First-principles data

Compound & Space group & System & experimental value & Theory & Volume per atom [Å^3/atom] \\
\hline
Se & Pm-3m, no. 221 & +2.4% (001) biaxial strain & unstrained Se (P21/c): volume 28.47 Å³/atom (173 K, diffraction) & PBE+SOC & 24.5 \\
Ru-Ni-Cu-Al compound RuNiCuAl$_3$ & P4mm, no. 99 & - & - & PET-OMat-S (machine-learned potential) & 13.0 \\
Ac-Zn-Hg compound Ac$_2$ZnHg & Fm-3m, no. 225 & - & - & PET-OMat-S (machine-learned potential) & 31.7 \\
Sn2ZrSiGe4 & Pm & - & - & r2SCAN meta-GGA & 27.2 \\
CCu$_2$N$_2$ & I4/mmm, no. 139 & - & - & MACE-MPA-0 (machine-learned potential) & 12.3 \\
Ag-In-Au-Sn compound AgInAu$_2$Sn & P3m1, no. 156 & -1.2% (10-10) biaxial strain & - & DFT (PBE) & 22.5 \\
cubic BaO$_3$Sn & Pm-3m, no. 221 & uniaxial strain ε = +1% along [111] & unstrained BaO3Sn (Pm-3m): volume 13.87 Å³/atom (diffraction) & DFT (PBEsol) & 14.1 \\
titanium tantalum molybdenum silicide (Ti$_2$TaMoSi$_4$) & Pmm2, no. 25 & +1.5% (001) biaxial strain & - & DFT (PBE) & 15.3 \\
Hf$_2$SSe$_5$Zr & P3m1, no. 156 & - & - & r2SCAN+rVV10 & 24.9 \\
NaCl-type CdTe & - & - & CdTe (F-43m): volume 34.01 Å³/atom (diffraction) & r2SCAN meta-GGA & 28.2 \\
palladium silicide (Pd$_2$Si) & I4/mmm, no. 139 & - & Pd2Si (P-62m): volume 13.94 Å³/atom (diffraction) & r2SCAN meta-GGA & 15.3 \\
AlAs$_3$Ga$_3$P & Amm2, no. 38 & - & - & GFN1-xTB (tight binding) & 23.0 \\
potassium gold bromide (KAuBr$_2$) & P-3m1, no. 164 & - & - & optB88-vdW & 29.3 \\
SiO2 & Fd-3m & +1.2% uniaxial strain along [111] & unstrained SiO2 (Fd-3m): volume 15.04 Å³/atom (diffraction) & Vashishta (force field) & 17.4 \\
magnesium cadmium zinc telluride (Mg$_2$CdZnTe$_4$) & Cm, no. 8 & - & - & MACE-MPA-0 (machine-learned potential) & 34.0 \\
B2 AgMg & Pm-3m, no. 221 & +0.75% (111) biaxial strain & unstrained AgMg (Pm-3m): volume 16.85 Å³/atom (diffraction) & EAM (force field) & 19.9 \\
B82 InNi$_2$ & - & under an applied pressure of 6 GPa & InNi2 (P63/mmc) at ambient pressure: volume 13.56 Å³/atom (diffraction) & PET-MAD-S 1.6 (machine-learned potential) & 13.1 \\
magnesium zinc oxide (MgZnO$_2$) & R3m, no. 160 & -1.2% (0001) biaxial strain & - & DFT (PBEsol) & 11.7 \\
Mn2CoPd & P4/mmm & - & - & DFT (PBE) & 13.5 \\
MoSSe & P3m1, no. 156 & - & - & PBE+D3(BJ) & 18.4 \\
As$_2$In$_5$P$_3$ & R3m, no. 160 & - & - & PET-OMat-S+D3(BJ) (machine-learned potential) & 26.7 \\
Y6ScGaN8 & C2/m & - & - & DFT-LDA & 13.1 \\
berlinite-type GaO$_4$P & - & -1% (0001) biaxial strain & unstrained GaO4P (P3121): volume 12.60 Å³/atom (173 K, diffraction) & DFT (PBE) & 13.4 \\
BaSrCr2O6 & P63/mmc & - & - & PBE+U & 12.8 \\
Mn-Pt-Ni compound MnPtNi$_2$ & Pmmm, no. 47 & - & - & PET-OMat-S (machine-learned potential) & 12.7 \\
strontium zirconium tin oxide (Sr$_3$ZrSn$_2$O$_9$) & Cmmm, no. 65 & - & - & DFT (PBEsol) & 13.7 \\
AlAs$_2$Ga$_2$N & Imm2, no. 44 & - & - & PET-OMat-S (machine-learned potential) & 18.7 \\
Mg-Cu compound Mg$_3$Cu$_5$ & C222, no. 21 & uniaxial strain ε = +1% along [001] & - & PET-MAD-S 1.6 (machine-learned potential) & 14.1 \\
Au2As2S3TeSe2 & Cm & - & - & DFT (PBE) & 27.8 \\
hafnium zirconium titanium silicide (HfZr$_2$TiSi$_4$) & Pm, no. 6 & +1% (001) biaxial strain & - & vdW-DF2 & 18.1 \\
niobium titanium silicide (NbTi$_2$Si$_6$) & C222, no. 21 & uniaxial strain ε = -1.5% along [010] & - & PET-OMAD-S (machine-learned potential) & 13.9 \\
LaI2 & I4/mmm & - & volume 35.81 Å³/atom (diffraction) & r2SCAN+D3(BJ) & 36.3 \\